Calculated properties

Task: estimate the PBEsol result for hafnium-site lead (Pb$_\text{Hf}$) in AlB2-type HfB$_2$ (P6/mmm) (12.5% Pb).
Answer: unit-cell parameter a 3.122 Å, length of lattice vector c 3.601 Å, mean distance between the dopant and its 12 nearest neighbours 2.635 Å and relative variation of the volume per atom 3.873 %

Task: estimate the SevenNet-0 (machine-learned potential) result for intermetallic CsK$_3$Ag$_2$Bi$_2$ (Pm).
Answer: polycrystalline shear modulus in the Voigt-Reuss-Hill approximation 5.77 GPa, Hill Young's modulus E$_H$ 15.04 GPa, maximum zone-centre vibrational frequency of the computational cell 167.4 cm-1, alloy formation enthalpy from the Cmcm parent compounds K$_2$AgBi and Cs$_2$AgBi 9.055 meV/atom, polycrystalline Poisson's ratio ν (Hill average) 0.303 and longitudinal sound velocity v$_l$ (polycrystalline) 2.088 km s⁻¹

Q: What does PBE give for Sn$_2$Si$_6$GeC$_7$ (Imm2)?
A: The mass per unit volume is 4.445 g/cm^3, the nearest-neighbor distance averaged over all atoms is 1.990 Å, the unit-cell parameter a is 6.563 Å, the lattice constant b is 6.771 Å, the length of lattice vector c is 9.461 Å and the mean bond length at the Ge site for 4-fold coordination is 2.261 Å.

As measured, In2O3 (R-3c) has a volume of 12.61 Å³/atom (diffraction).
Q: What does SevenNet-0 (machine-learned potential) give for rh-In$_2$O$_3$?
A: The volume is 13 Å^3/atom.

Task: estimate the r2SCAN+rVV10 result for a (100)-oriented surface of GaBP$_2$ (P$\bar{4}$m2) (5.3 Å film).
Answer: WF 5.4 eV

Q: What does r2SCAN give for intermetallic ThCu$_2$ (P6/mmm)?
A: The ΔH$_f$ is -0.2 eV atom⁻¹.

Task: estimate the PBEsol result for the (11-20) surface of SnGeSTe (R3m) (4.2 Å film).
Answer: nearest-neighbor distance averaged over all atoms 2.559 Å, film thickness (nucleus to nucleus) 2.035 Å and smallest interatomic separation 2.412 Å

Q: What does PBEsol give for ordered ZnSe$_{0.5}$Te$_{0.5}$ (Pmn2$_1$)?
A: The lowest optical-branch frequency at the BZ center (negative for an imaginary mode) is 42.35 cm-1.